Computed values

Compound & Space group & System & Method & Remark & Volume [Å³ per atom] & experiment \\
\hline
zircon-type lutetium vanadate & I4_1/amd & - & DFT-r2SCAN & - & 12.7 & volume = 12.80 Å³/atom (298 K, diffraction) \\
Cd4ZnTe5 & R3m & - & MACE-MPA-0+D3(BJ) (machine-learned potential) & - & 33.8 & - \\
tetragonal YC2 & I4/mmm & - & OFR2 & - & 13.6 & volume = 13.95 Å³/atom (diffraction) \\
Ba4 Lu1 O10 Y3 & Cm & biaxially strained by -3% in the (010) plane & PET-OMat-S (machine-learned potential) & - & 18.2 & - \\
Ba2 Br3 I1 & P-4m2 & - & PET-OMat-S+D3(BJ) (machine-learned potential) & - & 40.3 & - \\
Cs4Pt2S2TeSe & Cm & - & DFT-r2SCAN & - & 32.5 & - \\
AuAgIn3Sn & Pmm2 & at 1.5 GPa & DFT-HSE06 & - & 23.9 & - \\
Bi2 Ca1 Pt1 & P-6m2 & - & DFT-HSE06 & - & 28.6 & - \\
Cu1 Ni2 Ru1 & P-6m2 & uniaxial strain ε = -1.5% along [1-100] & r2SCAN+rVV10 & - & 11.5 & - \\
Al1 Cd1 N3 Si1 & P2_1 & biaxially strained by -1.5% in the (100) plane & DFT-HSE06 & - & 11.1 & - \\
rock-salt TiN & Fm-3m & - & MEAM (force field) & - & 9.5 & volume = 9.51 Å³/atom (diffraction) \\
C1 Hf1 Zr3 & Pm-3m & - & BEEF-vdW & - & 19.7 & - \\
B3 Li1 N6 Sr4 & Im-3m & - & DFT (LDA) & - & 13.9 & volume = 14.80 Å³/atom (diffraction) \\
Ga1 Mn5 & Cmmm & - & MACE-MPA-0 (machine-learned potential) & doubtful: it relaxed to a cell whose proportions differ from the given one's by over 8% & 11.8 & - \\
Al2 Sc1 Sn1 & P4/mmm & - & DFT (LDA) & - & 18.4 & - \\
Ge2 N8 Si3 Sn1 & R-3m & - & DFT (LDA) & - & 9.4 & - \\
Ag1 Ba2 P1 & R-3m & - & DFT-r2SCAN & - & 38.6 & - \\
Ga1 In1 Y6 Zn4 & C2/m & - & BEEF-vdW & - & 23.7 & - \\
Co1 Cu1 Ni2 & P2/m & - & MACE-MPA-0 (machine-learned potential) & - & 11.1 & - \\
Po1 Se2 & C2/m & - & rVV10 & doubtful: it relaxed to a cell whose proportions differ from the given one's by over 8% & 29.8 & - \\
Ag1 Cu1 Sr1 Zn1 & R3m & - & DFT-PBEsol & - & 21.8 & - \\
As4 B1 Ga1 In2 & Pmm2 & - & DFT (LDA) & - & 22.0 & - \\
As1 Mg1 Na1 O4 & I-4 & - & DFT-PBEsol & - & 15.3 & - \\
Be2 S1 Se1 & P-4m2 & - & PET-OMAD-S+D3(BJ) (machine-learned potential) & - & 15.0 & - \\